compound, space group, system, functional, result, experimental value
Ba₂ScInO₅, Ima2, -, r2SCAN meta-GGA, enthalpy of formation -2.9 eV/atom, -
"3C-SiC:NV⁻ (side Ge, back Sn, strain ε = (+2%, +0.8%, 0%))", -, -, r²SCAN hyperfine tensor, ¹³C anisotropic hyperfine parameter b (C1 site) 24.6 MHz, -
"GaP doped to 10^17.45 cm⁻³ with zinc, grown at 550 °C in 10^−1 bar of hydrogen with the anion chemical potential a fraction 0.8 of the way from the anion-poor to the anion-rich limit, and subsequently annealed at 550 °C", -, -, VASP (PBEsol), log₁₀(p/cm⁻³) 17.40; supersaturation of the dopant -0.574 eV, -
CeCo₂Si₂, I4/mmm, -, r2SCAN meta-GGA, maximum on-site magnetic moment 0.71 Bohr magnetons; magnetization 0.06 T; abs(P(E_F)) 15 %, -
ScGaCO, R3m, (112̄0)-oriented surface, "HSE06, with the vacuum from r²SCAN+rVV10", "E_vac − E_VBM (HSE06) 3.90 eV; EA (HSE06, most stable surface) 1.98 eV", -
"SiC: 4H-SiC with 3 C and 1 H added, and 1 Si removed, in charge state +1, structure 8e99a0", -, -, our DFT code (PBEsol), energy relative to the initial configuration -10.14 eV, -
tantalum trioxide (TaO₃), Pm3̄m, -, r2SCAN meta-GGA, mass per unit volume 6.28 g/cm^3; cohesive energy E_c 6.52 eV/atom; density of states at the Fermi level 0.394 per eV per atom, -
TmCuS2, P2/m, -, r2SCAN meta-GGA, cell volume per atom 20 Å³ per atom, TmCuS2 (Pnma): volume 20.40 Å³/atom (diffraction)
Li₂CaO₂, Pnma, -, DD-r²SCANH, minimum direct energy gap less the fundamental gap with the dielectric-dependent hybrid DD-r²SCANH 0.00 eV, -
Os₂P, Fm3̄m, -, DFT (PBE), mass per unit volume 15.70 g/cm^3; cohesive energy E_c 6.60 eV/atom; density of states at the Fermi level 1.01 per eV per atom, -
CaYOF₃, R3m, -, r2SCAN meta-GGA, net spin moment 0.0 μ_B/atom, -
LaCO, C2/m, -, r²SCAN+rVV10, cell volume per atom 17 Å³ per atom, -